| compound | space group | system | theory | remark | mean atomic volume [Å^3/atom] | lab value |
|---|---|---|---|---|---|---|
| LiH2N | P-42_1m, tetragonal | - | SevenNet-l3i5+D3(BJ) (machine-learned potential) | - | 7.1 | LiH2N (I-4): volume = 8.13 Å³/atom (diffraction) |
| dimagnesium germanide | P4/nmm, tetragonal | - | vdW-DF3-opt2 | - | 20.4 | - |
| KInS2 | I-4m2, tetragonal | - | LDA | - | 24.5 | KInS2 (C2/c): volume = 27.91 Å³/atom (diffraction) |
| In5PAs3Sb | R3m | - | PBEsol | - | 28.9 | - |
| CsAuSe2O8 | P-1, triclinic | - | PBEsol | - | 17.9 | - |
| P2S3 | P21/c | - | r2SCAN+D3(BJ)-ATM | - | 22.9 | - |
| AgSc2AsSe2 | I-4m2 | +2% uniaxial strain along [100] | r2SCAN | - | 27.8 | - |
| ScSnSbTe4 | R3m | -1% uniaxial strain along [0001] | optB88-vdW | - | 32.7 | - |
| NbCoAg | P63/mmc | - | HSE06 | doubtful | 15.8 | - |
| K2Li2SeTe | P4mm, tetragonal | uniaxially strained by +2.4% along [110] | HSE06 | - | 27.6 | - |
| Sn2Si3 | Cm, monoclinic | - | PET-OMat-S (machine-learned potential) | - | 25.8 | - |
| CdAl4O7 | C2/c, monoclinic | - | r2SCAN | - | 12.2 | - |
| Sr3Ti2SnO9 | P-3m1, trigonal | uniaxially strained by -3.6% along [11-20] | r2SCAN+rVV10 | - | 12.1 | - |
| PdGeS2Se | C2/m, monoclinic | - | rVV10 | - | 23.1 | - |
| PbSi3C3Sn | Pm, monoclinic | - | r2SCAN+rVV10 | - | 15.8 | - |
| SnGe5C2 | R3m, rhombohedral | -0.75% isotropic strain within the (0001) plane | GFN1-xTB (tight binding) | - | 19.2 | - |
| ScHfIrCu | F-43m, cubic | - | HSE06 | - | 17.1 | - |
| Cd4Zn3S5Te2 | R3m, rhombohedral | under 1.5 GPa | r2SCAN | - | 24.7 | - |
| LuWO4 | P2/c | at 20 GPa | PBEsol | - | 10.6 | - |
| MgH4O2Cl2 | C2/m, monoclinic | - | PBEsol | - | 12.6 | volume = 12.65 Å³/atom (298 K, diffraction) |
| VMoSi3Ge | Cm, monoclinic | +3% isotropic strain within the (100) plane | LDA | - | 13.7 | - |
| HfZr2TiO8 | P-42m, tetragonal | -1% isotropic strain within the (100) plane | optPBE-vdW | - | 11.0 | - |
| CsTiO6I | P312 | - | r2SCAN+D3(BJ) | - | 17.3 | - |
| RuAl2 | Fddd, orthorhombic | +1% isotropic strain within the (100) plane | r2SCAN+SOC | - | 14.0 | - |